DFT results

orthorhombic ordered Mg0.25Zn0.25Cd0.5O in Cmc21, no. 36; r2SCAN; lattice constant a: 6.778 Å; lattice constant b: 12.02 Å; lattice constant c: 5.485 Å; density: 5.625 g/cm³; mean distance to the nearest neighbour: 2.025 Å; shortest distance from O to its first shell of neighbours: 1.953 Å
monoclinic TiPt3Si4 in Pm, no. 6, -0.75% (001) biaxial strain; r2SCAN; longest distance from Si to its first shell of neighbours: 2.774 Å; strain normal to the (001) plane: 0.790 %
tetragonal HfVO4 in P-421m, no. 113; r2SCAN; calculated band gap: 0.00 eV
trigonal ordered MgS0.125Se0.5Te0.375 in P3m1, no. 156; PET-OMat-S (machine-learned potential); elastic constant C44: 11.85 GPa; Poisson's ratio (Hill average): 0.349; longitudinal speed of sound in a polycrystal: 4.190 km/s; transverse speed of sound in a polycrystal: 2.017 km/s; elastic Debye temperature: 219.5 K
trigonal CdIn2GeO4 in P-3m1, no. 164, at the lattice parameters of CdIn2SnO4; PBE+D3(BJ); mean distance to the nearest neighbour: 2.089 Å; mean distance from the Ge site to its 6 nearest neighbours: 2.086 Å
β-cristobalite SiO2 in Fd-3m, no. 227, (111) in-plane biaxial strain of +1%, no out-of-plane cell relaxation; PBEsol; lowest optical phonon at the zone centre (negative if imaginary): 13.98 cm⁻¹
orthorhombic FeCoPdNi in Pmmm, no. 47; vdW-DF-cx; density of states within about 0.2 eV of the Fermi level: 0.775 states/eV per atom; mean Fermi velocity: 3.466 10⁵ m/s; spin polarisation near the Fermi level: -60.43 %; largest spin moment on one atom: 2.818 μB
WSSe, sheet; PET-OMat-S (machine-learned potential) (remark: without LO-TO splitting); top optical phonon: 411 cm-1
CdBrI, 2D slab, -0.8% in-plane biaxial strain; PBE0@PBE; calculated smallest direct gap: 4.307 eV
tetragonal HfSnSi2O8 in I-4m2, no. 119, (001) in-plane biaxial strain of -3.6%, no out-of-plane cell relaxation; MACE-MPA-0 (machine-learned potential) (remark: without LO-TO splitting); top optical phonon: 1077 cm-1
rhombohedral ordered Na0.5Li0.5Ta0.5Nb0.5O3 in R3, no. 146, +1.5% (11-20) biaxial strain; PET-OMAD-S (machine-learned potential); volume: 11.6 Å³/atom
tetragonal Cr2Tl in I4/mmm, no. 139, -1.5% (001) biaxial strain; PBEsol; strain normal to the (001) plane: 2.673 %
face-centered cubic Ag; PBEsol (remark: doubtful); density of states within about 0.2 eV of the Fermi level: 0.277 states/eV per atom
cubic RbKRhF6 in F-43m, no. 216, uniaxial strain ∥ [001]: +1.5%; PBE; net moment: 0.11 μB/atom
trigonal LaScO3 in P3m1, no. 156; MACE-MPA-0 (machine-learned potential) (remark: without LO-TO splitting); top optical phonon: 560 cm-1
TaV2CN2 in Amm2, -2.4% biaxial strain in the (001) plane; PET-OMAD-S (machine-learned potential); volume: 9.0 Å³/atom
ZrS2, 2D slab, uniaxial strain ε_xx = +1.5%, x ∥ shortest lattice vector; LDA; ionization energy: 6.48 eV
orthorhombic Mo2FeB2 in Pmc21, no. 26; PBE; volume: 10.5 Å³/atom; vs measured: Mo2FeB2 (P4/mbm): volume = 10.60 Å³/atom (diffraction)
tetragonal La2ScAlO6 in P4/mbm, no. 127; vdW-DF-cx (remark: doubtful: it includes the strain energy of another functional's geometry); energy of formation: -3.64 eV/atom
hexagonal WReS2Se2 in P-6m2, no. 187; r2SCAN+rVV10; density of states within about 0.2 eV of the Fermi level: 0.373 states/eV per atom
hexagonal Ge6SiO8 in P63mc, no. 186; r2SCAN0; calculated band gap: 4.73 eV
cubic La3Pt3As4 in I-43d, no. 220; AM05 (remark: doubtful: it includes the strain energy of another functional's geometry); energy of formation: -1.02 eV/atom
orthorhombic ReWMo2O12 in Imm2, no. 44; LDA; energy of formation: -2.25 eV/atom
2H-WSe2; rev-vdW-DF2; lowest optical phonon at the zone centre (negative if imaginary): 21.87 cm⁻¹